Calculated properties

Crystal & Space group & Case & Theory & Remark & Result & expt. \\
\hline
SnPdAg2F8 (110) surface & #2 & thickness t = 3.7 Å & PBEsol & - & CBM depth below vacuum 5.37 eV & - \\
Rh3Ga & Pm-3m & (111) surface, 13.1 Å film & PBEsol & - & surface formation energy 1.77 J m⁻² & - \\
Au6La5Sr & #12 & Ag at the Au position (next to 6 Au, 6 La and 2 Sr), 1 out of 18 & r2SCAN & - & energy of substitution 1.15 eV & - \\
CaK3HP2O8 & #12 & - & r2SCAN & - & calculated max. energy gap near EF 5.854 eV; calculated energy of the lowest unoccupied state relative to the highest occupied state 5.854 eV & - \\
Au2MgCa & #123 & - & HSE06 & - & density of states within about 0.4 eV of the Fermi energy 0.342 states/eV per atom & - \\
α-Rb2Te & Pnma & (010) surface, 8.2 Å film & vdW-DF3-opt2 & - & CBM depth below vacuum 2.36 eV & Rb2Te (phase not stated): electron affinity 0.5 eV \\
Pb6Te3SeS2 & Pmmm & - & HISS & doubtful & conduction-band effective mass 0.18 m0 & - \\
Au4AgCu2 & Pbam & - & r2SCAN & - & density of states within about 0.4 eV of the Fermi energy 0.294 states/eV per atom & - \\
corundum-type vanadium sesquioxide & - & - & r2SCAN & - & volume per atom 10.0 Å3/atom & volume 9.88 Å³/atom (diffraction) \\
Pd4Cu4Fe & #139 & - & PBEsol+DMFT & - & largest paramagnetic-state d-shell local moment at long times 2.841 μ_B; largest instantaneous d-shell magnetic moment 2.951 μ_B & - \\
HfZr3V3N7 & R3m & - & PBEsol & - & bulk modulus K 274 GPa & - \\
ordered Hf0.2Zr0.8Se2 & #12 & neutral Se-site vacancy (site 1 of 5), cell size N_atoms = 30 & BEEF-vdW & doubtful & total spin moment per cell 0.390 μ_B; largest single-site spin moment (m_max) 0.053 μ_B & - \\